First-principles data

Formula	Symmetry	experimental value	Theory	Calculated energy band gap [eV]
1T-platinum ditelluride	-	PtTe2 (layered 1T, P-3m1): band gap 0.5 eV (monolayer, scanning tunneling spectroscopy)	DFT-HSE06	0.0
KCuS	Pnma	-	DFT-HSE06	2.9
MnTi2Se6	No. 12	-	DFT-HSE06	0.0
CsHg2VBr8	No. 2	-	DFT-HSE06	2.5